Q: What does r²SCAN+U give for LiGe2VO6 in C2/c?
A: The calculated lowest direct bandgap is 1.81 eV.

Q: What does r2SCAN meta-GGA give for a neutral oxygen vacancy defect (Va$_{O}$) in rhombohedral TiVO$_3$ in R3c?
A: The change in net spin moment caused by a single vacancy is 0.00 μ_B.

Task: estimate the r2SCAN meta-GGA result for the (1 0 3) face of orthorhombic HfMoAl in Imma.
Answer: work function φ 4.37 eV

Q: What does r2SCAN meta-GGA give for the (1 0 1) face of orthorhombic Sr$_3$Bi$_5$ in Fdd2?
A: The γ$_{surf}$ is 0.41 J/m2.

Q: What does r2SCAN meta-GGA give for the (1 0 0) face of monoclinic Sc$_4$CN in C2/m?
A: The γ$_{surf}$ is 1.41 J/m2.

Q: What does r2SCAN meta-GGA give for orthorhombic Fe$_3$Ni$_8$ in Cmmm?
A: The maximum local magnetic moment is 3.19 μ_B, the μ_0M_s is 1.46 T, the abs((N_↑ − N_↓)/(N_↑ + N_↓)) at E$_F$ is 61 % and the FM stabilisation energy against the most favourable competing order is 21 meV per magnetic atom.

Q: What does r²SCAN+rVV10 give for Ca3BiO in Pm-3m (no spin)?
A: The formation enthalpy is -1.74 eV/atom.

Task: estimate the r2SCAN meta-GGA result for Mg8ZnIr7F48 in R-3 (remark: the magnetic order is undecided).
Answer: total magnetic moment per atom 0.14 Bohr magnetons per atom

Task: estimate the r2SCAN meta-GGA result for orthorhombic Y$_{20}$MnSi$_{11}$ in Amm2.
Answer: cell volume per atom 24.9 Å3/atom

Task: estimate the HSE06 hybrid DFT result for cubic calcium peroxide (CaO$_2$) in Pa$\bar{3}$.
Answer: calculated band gap 5.73 eV

Task: estimate the r2SCAN meta-GGA result for orthorhombic CaGd$_2$BeO$_5$ in Pna2$_1$.
Answer: cell volume per atom 11.5 Å3/atom

As measured, KDyS2 (R-3m) has a volume of 25.68 Å³/atom (294 K, diffraction).
Task: estimate the r²SCAN+rVV10 result for rhombohedral KDyS$_2$ in R$\bar{3}$m.
Answer: cell volume per atom 25.4 Å3/atom

Q: What does r2SCAN meta-GGA give for hexagonal Zr$_5$AgPb$_3$ in P6$_3$/mcm (remark: the magnetic order is undecided)?
A: The total magnetic moment per atom is 0.03 Bohr magnetons per atom.

Q: What does r²SCANh give for BiInO3 in Pna21?
A: The calculated lowest direct bandgap is 4.33 eV, the theoretical density is 8.79 g/cm3 and the energy above the lowest-energy combination of other phases is 34 meV per atom.

Q: What does r²SCAN+rVV10, against HSE06's band edges give for a hydrogen interstitial defect (H$_{i}$) in monoclinic hexafluoroethane (C$_2$F$_6$) in C2/m?
A: The deepest defect level measured from the nearest band edge is 4.93 eV, the donor ionization energy ΔE$_D$ from the conduction band edge is 7.45 eV, the acceptor level position above E$_v$ is 6.23 eV and the H⁺ interstitial formation energy at the valence band edge is -1.28 eV.

Q: What does r2SCAN meta-GGA give for the (121) surface of TmVO3 in Pnma?
A: The γ$_{surf}$ is 1.51 J/m2.

Q: What does r²SCAN+rVV10 give for tetragonal Y$_6$Al$_3$O$_2$ in I4/mmm?
A: The cell volume per atom is 23.3 Å3/atom.

Q: What does r²SCAN+rVV10 give for monoclinic Bi$_4$Sb$_2$S$_9$ in P2$_1$/m?
A: The formation enthalpy is -0.40 eV/atom.

Task: estimate the r²SCAN+rVV10 result for SrSi2O5 in P-1.
Answer: theoretical density 4.23 g/cm3, energy above the lowest-energy combination of other phases 62 meV per atom and atomization energy per atom 6.38 eV/atom

Q: What does r2SCAN meta-GGA give for rhombohedral Ho$_3$Fe$_2$Ni$_7$ in R$\bar{3}$m?
A: The root-mean-square Fermi speed ⟨v_F²⟩^(1/2) is 1.89 10⁵ m/s, the plasma frequency for light polarized along a is 2.18 eV, the Drude plasma frequency for E ∥ b is 2.18 eV and the plasma frequency ω$_p$ along c is 1.66 eV.

Task: estimate the r²SCAN+D4 result for orthorhombic TaWTe$_4$ in Pmn2$_1$.
Answer: cell volume per atom 26.3 Å3/atom

In the lab, CdSe (F-43m) shows a band gap of 1.7 eV (zincblende, 300 K).
Q: What does DD-RSH-CAM give for zinc blende cadmium selenide?
A: The calculated fundamental gap at the DD-RSH-CAM level is 2.08 eV.

Task: estimate the HSE06 hybrid DFT result for monoclinic rubidium ditungstate (Rb$_2$W$_2$O$_7$) in P2$_1$/c.
Answer: calculated band gap 4.03 eV

Q: What does r²SCAN, from the Fermi surface give for Co2MnSn in Fm-3m?
A: The mean plasma energy ħω_p is 5.20 eV.

Task: estimate the r2SCAN meta-GGA result for interstitial Li in NiAs-type AlP in P63/mmc.
Answer: E$_b$ of one added Li atom 0.16 eV, insertion voltage for a single Li atom 0.16 V, relaxation volume Ω$_{rel}$ of an interstitial lithium atom 10.2 Å^3 and change in total magnetization of the cell upon insertion of one Li atom 0.00 μ_B

Q: What does RPBE give for the (116) surface of CePd2In6Sn in I4/mmm?
A: The γ$_{surf}$ is 0.59 J/m2.

Task: estimate the r2SCAN meta-GGA result for the (2 1 0) face of orthorhombic HfRhGe in Pnma.
Answer: E$_{ads}$(F) from r2SCAN -1.971 eV

Q: What does r²SCAN, against HSE06's band edges give for a hydrogen interstitial defect (H$_{i}$) in monoclinic Li$_3$ReN$_3$ in P2$_1$/c?
A: The donor ionization energy ΔE$_D$ from the conduction band edge is 1.05 eV, the acceptor level position above E$_v$ is 2.21 eV and the deepest defect level measured from the nearest band edge is 1.05 eV.

Task: estimate the r²SCAN+U result for triclinic CdNi$_8$Co$_3$(PO$_4$)$_8$ in P1.
Answer: bulk elastic modulus 106 GPa

Experimentally, Pb3V2O8 (P21/c) has a formation enthalpy of -2374 kJ/mol (298 K).
Q: What does HSE06 hybrid DFT give for monoclinic lead orthovanadate (Pb$_3$V$_2$O$_8$) in P2$_1$/c?
A: The formation enthalpy is -1.92 eV/atom.

Q: What does r²SCAN+rVV10 give for rhombohedral InAsTe$_2$ in R$\bar{3}$m?
A: The modulus of rigidity (G) is 26 GPa and the Young's modulus (Y) is 65 GPa.

Task: estimate the r²SCAN+rVV10 result for triclinic Ag$_{18}$Bi$_5$RuSe$_{18}$ in P1.
Answer: total magnetic moment per atom 0.00 Bohr magnetons per atom